Calculated properties

compound  symmetry  system  theory  result  measured
AuZnGa  -  (10-10)-cut slab, about 12 Å thick (on the ordered crystal's own axes), with Hg for the outermost Au  PBEsol  WF 4.48 eV  -
Bi2Te2Se  R-3m  sheet, 1 layer  PBE+D3(BJ)  enthalpy of formation -0.22 eV/atom  -
Ni2TlS2(101) surface  I4/mmm, #139  7.1 Å film  PBEsol  surface energy per unit area 0.50 J/m^2  -
L12 Fe3Ga(111) surface  -  8.4 Å film  LDA  surface energy per unit area 2.27 J/m^2  -
Ge3Si(10-10) surface  P63mc, #186  10.2 Å film, hydrogen-capped  PBE+D3(BJ)  E_vac − E_CBM 3.60 eV  -
NbIrSi  Pnma, #62  -  PBEsol  atomic volume 14.6 Å³/atom  volume 14.76 Å³/atom (diffraction)
Pd  -  (10-10) film, about 14 Å thick, with Ru for the outermost Pd  PBE  total magnetic moment per atom 0.55 Bohr magnetons per atom  -
MnZnSe2  P-3m1  (10-10) surface, 6.5 Å film  PBEsol  surface energy per unit area 0.46 J/m^2  -